compound	symmetry	case	method	remark	result	experiment
breithauptite (NiSb)	-	-2% strain applied along the [0001] axis	PBEsol	-	volume per atom 16.7 A^3/atom	unstrained NiSb (P63/mmc): volume 17.22 Å³/atom (diffraction)
SnWO<sub>5</sub>	I4mm	-	RPBE	doubtful: it includes the strain energy of another functional's geometry	E<sub>f</sub> -1.59 eV atom⁻¹	-
rock-salt RbI	Fm-3m	-	GLLB-SC	-	CBM effective mass 0.38 mₑ	electron mass 0.72 m_e (polaron mass, low temperature, cyclotron resonance)
Fe<sub>5</sub>Co<sub>2</sub>	C2/m	-	EAM (force field)	without LO-TO splitting	highest Γ-point phonon frequency 310 cm-1	-
ZnV<sub>2</sub>O<sub>6</sub>	C2/m	-	PBE	doubtful: this method may have relaxed the cell to another structure than the given one	cell length a 9.869 Å; length of lattice vector b 3.569 Å; lattice constant c 6.968 Å; density 3.607 g/cm3; average distance from each atom to its closest neighbor 1.747 Å; angle between the a and c axes of the conventional cell 99.08 degrees	ZnV2O6 (C2): density 4350 kg/m³
CdZn<sub>2</sub>Te<sub>3</sub>	P6<sub>3</sub>mc	-	PET-OMat-S (machine-learned potential)	-	compression modulus 39 GPa	-
willemite-II Si<sub>3</sub>N<sub>4</sub>	-	at 16 GPa	r2SCAN	-	volume per atom 9.1 A^3/atom	Si3N4 (P63/m) at ambient pressure: volume 10.40 Å³/atom (295 K, diffraction)
NbTaV<sub>2</sub>Si<sub>4</sub>	Pmmm	-	PBEsol	-	E<sub>f</sub> -0.35 eV atom⁻¹	-
K<sub>2</sub>MnCoF<sub>6</sub>	P4/mmm	-	PBEsol	not the ground state	C13 47.69 GPa; C33 113.0 GPa; C44 26.05 GPa; largest on-site spin moment 3.985 μ_B	-
fluorite-type NiSi<sub>2</sub>	-	under biaxial strain of +1% in the (001) plane	GFN1-xTB (tight binding)	-	volume per atom 15.0 A^3/atom	unstrained NiSi2 (Fm-3m): volume 13.17 Å³/atom (diffraction)
Ta<sub>2</sub>InSnS<sub>4</sub>	P-6m2	-	PBE	-	electronic DOS in a window of about ±0.4 eV centered on the Fermi energy 0.342 states/eV per atom	-
TaSi3C2Ge2	P3m1	-	LDA	-	electronic DOS in a window of about ±0.2 eV centered on the Fermi energy 0.365 states/eV per atom	-
ZnAl<sub>2</sub>SiO<sub>6</sub>	I4/m	-	LDA	-	calculated direct band gap 1.955 eV	-
LaAs	F-43m	-	MACE-MPA-0 (machine-learned potential)	-	G<sub>H</sub> 2.23 GPa; E<sub>Hill</sub> 6.58 GPa; energy relative to the rock-salt phase 503.1 meV atom⁻¹	-
Al<sub>2</sub>PSb	R3m	-	PBE	-	lowest zone-centre optic mode frequency (negative when imaginary) 74.90 cm-1	-
GeBi<sub>3</sub>InTe<sub>7</sub>	P3m1	at 2 GPa	r2SCAN+rVV10	-	calculated bandgap 0.17 eV	-
FeNi2	Cmmm	-	RPBE	-	net magnetization 1.37 μB/atom	FeNi2 (alloy, Fm-3m): saturation moment per atom 1.444 μB (2 K, SQUID)
Mg<sub>6</sub>MnCoO<sub>8</sub>	P4/mmm	-	PBE+U	-	E<sub>f</sub> -2.70 eV atom⁻¹	-
Co3NiSi8	Cmmm	-1% uniaxial strain along [010]	GFN1-xTB (tight binding)	-	volume per atom 13.9 A^3/atom	-
AgGeAs	P4<sub>2</sub>/mmc	-	PBE	doubtful	electronic DOS in a window of about ±0.2 eV centered on the Fermi energy 0.252 states/eV per atom	-
B<sub>6</sub>N<sub>5</sub>P	Cm	biaxially strained by +1.6% in the (001) plane, cell otherwise fixed	LDA	doubtful: so small a gap may close between the k-points	calculated bandgap 0.03 eV	-
Li<sub>2</sub>ScFeF<sub>7</sub>	Imma	-	PBE+U	-	volume per atom 13.2 A^3/atom	-
Li<sub>4</sub>BaSe<sub>2</sub>I<sub>2</sub>	P4/mmm	-	LAK	-	hole effective mass m<sub>h</sub>* harmonically averaged over directions 0.862 mₑ	-
Sc<sub>3</sub>SnN	Pm-3m	-	PBE	-	lowest zone-centre optic mode frequency (negative when imaginary) 148.6 cm-1	-
CdTe	-	-	PBE+D3(BJ)	-	G<sub>H</sub> 13.06 GPa; E<sub>Hill</sub> 35.39 GPa; C11 50.83 GPa; C12 35.58 GPa; C44 18.72 GPa	shear modulus 14 GPa (polycrystal, 298 K), Young's modulus 37 GPa (zincblende), C11 55.7 GPa (zincblende), C12 36.7 GPa (cubic), C44 20.61 GPa (zinc blende, 77 K)
VW	I4<sub>1</sub>/amd	under biaxial strain of -1.5% in the (001) plane	PBEsol	-	out-of-plane strain ε<sub>⊥</sub> for the (001) orientation 1.576 %	-
ZrMoN<sub>2</sub>	R-3m	-	PBEsol	-	density 8.292 g/cm3; average distance from each atom to its closest neighbor 2.203 Å; cell length a 3.164 Å; lattice constant c 14.91 Å; ⟨d⟩ from the Zr site to its 6 NNs 2.222 Å	-
RbLuS<sub>2</sub>	R-3m	at the lattice parameters of CsLuS<sub>2</sub>	PBE	-	average distance from each atom to its closest neighbor 2.929 Å; ⟨d⟩ from the Rb site to its 6 NNs 3.447 Å	-
SrNi<sub>2</sub>Ge<sub>2</sub>	I4/mmm	-	PBE	-	cell length a 4.194 Å; lattice constant c 10.33 Å; density 6.405 g/cm3; average distance from each atom to its closest neighbor 2.566 Å; minimum first-shell coordination distance d<sub>min</sub> of Sr 3.302 Å; maximum first-shell bond length around strontium 4.194 Å	a = 4.178, c = 10.252 Å (ThCr2Si2 type, polycrystal, powder X-ray diffraction)
WMo<sub>2</sub>N<sub>3</sub>	P-3m1	-	r2SCAN	-	density 11.51 g/cm3; average distance from each atom to its closest neighbor 2.171 Å; cell length a 2.850 Å; lattice constant c 17.14 Å	-
Nb<sub>3</sub>Mo<sub>3</sub>CuAl	R3	[11-20], [0001] shear strain component = +3.6%	PBE	-	calculated bandgap 0.00 eV	-
GeSiO<sub>4</sub>	P2<sub>1</sub>/c	-1% strain applied along the [001] axis	PBE	-	maximum first-shell bond length around silicon 1.861 Å; avg. transverse strain ε<sub>T</sub> 0.261 %	-